Computed values

PET-OMAD-S (machine-learned potential) run on rhombohedral CdAl4As4Te [R3m, #160], same cell size and shape as CdAl4P4Te (remark: without LO-TO splitting) finished: highest Γ-point phonon frequency = 397 cm^-1
PET-OMat-S (machine-learned potential) run on orthorhombic Ga6PSb5 [Pmm2, #25] (remark: without LO-TO splitting) finished: highest Γ-point phonon frequency = 319 cm^-1
r2SCAN run on rhombohedral MgPb4SSe4 [R3m, #160] (remark: without LO-TO splitting) finished: highest Γ-point phonon frequency = 298 cm^-1
PBEsol run on trigonal barium disilicide, P = 2 GPa (remark: without LO-TO splitting) finished: highest Γ-point phonon frequency = 437 cm^-1; vs expt.: BaSi2 (orthorhombic, Pnma): highest zone-centre phonon 486 cm⁻¹ (film, Raman microscopy)
PBEsol run on tetragonal magnesium mercury zinc telluride MgHgZn2Te4 [I-4, #82] (remark: without LO-TO splitting) finished: highest Γ-point phonon frequency = 248 cm^-1
HSE06 run on WInO4 [Cmmm], +2% biaxial strain in the (001) plane (remark: without LO-TO splitting) finished: highest Γ-point phonon frequency = 798 cm^-1
PET-MAD-S 1.6 (machine-learned potential) run on tetragonal gold indium telluride AuInTe2 [I-42d, #122] (remark: without LO-TO splitting) finished: highest Γ-point phonon frequency = 163 cm^-1
PBEsol run on monoclinic rubidium hydrosulfide [P21/m, #11], ε_biax = -0.75% in the (010) plane (remark: without LO-TO splitting) finished: highest Γ-point phonon frequency = 2564 cm^-1
SOGGA11 run on Nb2O5 [C2/m], +0.8% uniaxial strain along [100] (remark: doubtful: it relaxed to a cell whose proportions differ from the given one's by over 8%; without LO-TO splitting) finished: highest Γ-point phonon frequency = 942 cm^-1; vs expt.: unstrained Nb2O5 (N, C2/m): highest zone-centre phonon 995 cm⁻¹ (298 K)
vdW-DF2 run on L10 NiFe [P4/mmm, #123], +1.5% biaxial strain in (110), no Poisson relaxation (remark: without LO-TO splitting) finished: highest Γ-point phonon frequency = 238 cm^-1
MACE-MPA-0 (machine-learned potential) run on cubic MgRh2In intermetallic [Fm-3m, #225] (remark: without LO-TO splitting) finished: highest Γ-point phonon frequency = 253 cm^-1
PBEsol run on trigonal lanthanum rhodium bismuth oxide LaRhBiO6 [P312, #149] (remark: without LO-TO splitting) finished: highest Γ-point phonon frequency = 640 cm^-1
MACE-MPA-0 (machine-learned potential) run on orthorhombic LaYMn2Co2Sb4 [C222, #21] (remark: doubtful: it relaxed to a cell whose proportions differ from the given one's by over 8%; without LO-TO splitting) finished: highest Γ-point phonon frequency = 238 cm^-1
HSE06 run on rhombohedral Pb5S4Te [R-3m, #166], ε_biax = +1% in the (11-20) plane (remark: without LO-TO splitting) finished: highest Γ-point phonon frequency = 228 cm^-1
PBEsol run on orthorhombic Ba2Au4ZnGaIn2 [C222, #21], ε_biax = +2% in the (001) plane (remark: without LO-TO splitting) finished: highest Γ-point phonon frequency = 156 cm^-1
rVV10 run on orthorhombic carbon monoxide [Pnma, #62] (remark: without LO-TO splitting) finished: highest Γ-point phonon frequency = 2107 cm^-1; vs expt.: CO (P213): highest zone-centre phonon 2139 cm⁻¹ (Raman scattering)
Hartree-Fock run on trigonal lutetium indium gallium nitride Lu2In3Ga3N8 [P3m1, #156] (remark: without LO-TO splitting) finished: highest Γ-point phonon frequency = 783 cm^-1
HSE06 run on trigonal Sc2O2Se [P-3m1, #164] (remark: without LO-TO splitting) finished: highest Γ-point phonon frequency = 518 cm^-1
PBEsol run on YK2BiSeS3 [Pm], on the lattice of YTl2BiSeS3 (remark: without LO-TO splitting) finished: highest Γ-point phonon frequency = 253 cm^-1
r2SCAN run on CaPtN [P42/mmc], +4.5% biaxial strain in the (110) plane (remark: without LO-TO splitting) finished: highest Γ-point phonon frequency = 865 cm^-1
PBEsol run on SrGaB2O6 [R-3], -0.5% biaxial strain in the (0001) plane (remark: without LO-TO splitting) finished: highest Γ-point phonon frequency = 1230 cm^-1
r2SCAN run on Cd2Zn3SSe4 [R3m], -4.5% biaxial strain in the (11-20) plane, other dimensions held (remark: without LO-TO splitting) finished: highest Γ-point phonon frequency = 356 cm^-1
r²SCAN+D4 run on cubic boron arsenide, P = 6 GPa (remark: without LO-TO splitting) finished: highest Γ-point phonon frequency = 732 cm^-1; vs expt.: BAs (zinc blende, F-43m) at ambient pressure: highest zone-centre phonon 698 cm⁻¹ (single crystal, 294 K, Raman spectroscopy)
PBEsol run on trigonal Al2Tl2SSe3 [P3m1, #156], -3% biaxial strain in (0001), no Poisson relaxation (remark: without LO-TO splitting) finished: highest Γ-point phonon frequency = 408 cm^-1
HSE06 run on monoclinic Ge5SSeTe3 [Cm, #8], ε_biax = +2% in the (001) plane (remark: without LO-TO splitting) finished: highest Γ-point phonon frequency = 262 cm^-1
HSE06 run on cubic NbOsBi intermetallic [F-43m, #216], same cell size and shape as NbOsSb (remark: without LO-TO splitting) finished: highest Γ-point phonon frequency = 208 cm^-1
r²SCAN+D3(BJ) run on solid hydrogen peroxide (HO) (remark: without LO-TO splitting) finished: highest Γ-point phonon frequency = 3353 cm^-1
r²SCAN+rVV10 run on monoclinic Ge4SSeTe2 [Pm, #6] (remark: without LO-TO splitting) finished: highest Γ-point phonon frequency = 303 cm^-1
SevenNet-0 (machine-learned potential) run on monoclinic Ba2SrAl2AsP3 [Cm, #8] (remark: without LO-TO splitting) finished: highest Γ-point phonon frequency = 375 cm^-1
PBEsol run on monoclinic Na2Ga2S3Se [C2, #5] (remark: without LO-TO splitting) finished: highest Γ-point phonon frequency = 365 cm^-1
r2SCAN run on tetragonal yttrium dicarbide, ε_biax = +1% in the (001) plane (remark: without LO-TO splitting) finished: highest Γ-point phonon frequency = 1682 cm^-1
PET-OMat-S (machine-learned potential) run on tetragonal AgGa2AsSe2 [I-4m2, #119] (remark: without LO-TO splitting) finished: highest Γ-point phonon frequency = 255 cm^-1